Simulation summary

Q: What does DFT-PBEsol give for AlB2N2P [I-4m2] (-3.6% uniaxial strain along [100])?
A: The electron effective mass is 0.32 electron masses.

Q: What does DFT-PBE give for zinc-blende GaAs [F-43m] (+2.25% shear strain between [110] and [001]) (remark: doubtful: the gap is so narrow that the bands may be inverted)?
A: The electron effective mass is 0.02 electron masses.
When unstrained GaAs (zinc blende, F-43m) is measured, the electron mass is 0.067 m_e (0 K).

Q: What does DFT (LDA) give for tetragonal GaAl2BN4 [I-42m] (ε_biax = +1.6% in the (100) plane, all other strains zero)?
A: The electron effective mass is 0.39 electron masses.

Task: estimate the DFT (r2SCAN) result for zincblende aluminum arsenide [F-43m] (under an applied pressure of 0.5 GPa).
Answer: electron effective mass 0.31 electron masses
As measured, AlAs (zincblende, F-43m) at ambient pressure has an electron mass of 0.35 m_e (300 K).

Task: estimate the revPBE+D3(BJ) result for wurtzite zinc sulphide [P6_3mc] ((0001)-plane biaxial strain: +2%).
Answer: electron effective mass 0.18 electron masses
Experiment gives unstrained ZnS (P63mc) an electron mass of 0.28 m_e (experimental value quoted from Madelung's 1992 compilation).

Task: estimate the optB88-vdW result for Al3PN2 [Cmc21].
Answer: electron effective mass 0.39 electron masses

Q: What does DFT-PBEsol give for NaGaTe2 [I-42d] (on the lattice of CuGaTe2)?
A: The electron effective mass is 0.45 electron masses.

Task: estimate the RPBE result for wurtzite zinc oxide.
Answer: electron effective mass 0.17 electron masses
When it is measured, the electron mass is 0.24 m_e (298 K).

Task: estimate the DFT-PBE result for rhombohedral YInN2 [R-3m].
Answer: electron effective mass 0.35 electron masses

Task: estimate the PW91 result for orthorhombic MgZnSSe [Pmm2] ((010)-plane biaxial strain: +2.4%).
Answer: electron effective mass 0.17 electron masses

Q: What does DFT (r2SCAN) give for tetragonal GaInN2 [I-42d]?
A: The electron effective mass is 0.09 electron masses.

Task: estimate the PBE+D2 result for w-BN [P63mc] (+1.6% biaxial strain in the (11-20) plane, other dimensions held).
Answer: electron effective mass 0.43 electron masses

Task: estimate the DFT-PBEsol result for beta-SrCN2 [R-3m] (-0.8% biaxial strain in the (0001) plane).
Answer: electron effective mass 0.58 electron masses

Task: estimate the DFT-PBE result for zinc-blende CdTe [F-43m].
Answer: electron effective mass 0.05 electron masses
Measurements on it find an electron mass of 0.092 m_e (bare mass, polaron effect removed, cyclotron resonance).

Task: estimate the DFT-PBEsol result for rhombohedral ScCuO2 ((10-10)-plane biaxial strain: +2%).
Answer: electron effective mass 0.69 electron masses

Task: estimate the DFT-PBEsol result for hexagonal SiGe [P-6m2] ((0001)-plane biaxial strain: +1.2%) (remark: doubtful: the gap is so narrow that the bands may be inverted).
Answer: electron effective mass 0.12 electron masses

Task: estimate the DFT-PBEsol result for tetragonal Ga2AlAs3 [I-4m2].
Answer: electron effective mass 0.05 electron masses

Task: estimate the DFT-PBE result for cubic boron arsenide ((111)-plane biaxial strain: -1.6%).
Answer: electron effective mass 0.30 electron masses

Q: What does DFT-PBEsol give for tetragonal AlBN2 [P-4m2]?
A: The electron effective mass is 0.41 electron masses.

Q: What does GFN1-xTB (tight binding) give for tetragonal GeSiC2 [P-4m2] (-0.5% strain applied along the [001] axis)?
A: The electron effective mass is 0.38 electron masses.

Task: estimate the DFT-PBE result for rhombohedral InAlO3 [R3m].
Answer: electron effective mass 0.26 electron masses

Task: estimate the DFT (LDA) result for rhombohedral PbGeSeTe [R3m].
Answer: electron effective mass 0.14 electron masses

Task: estimate the PBE+D3(BJ) result for zinc-blende BP [F-43m] (+0.8% uniaxial strain along [001]).
Answer: electron effective mass 0.31 electron masses
Measurements on unstrained BP (zincblende, F-43m) find an electron mass of 0.67 m_e (300 K).

Q: What does DFT-PBEsol give for tetragonal ScInN2 [P-4m2] ((001)-plane biaxial strain: -1%)?
A: The electron effective mass is 0.27 electron masses.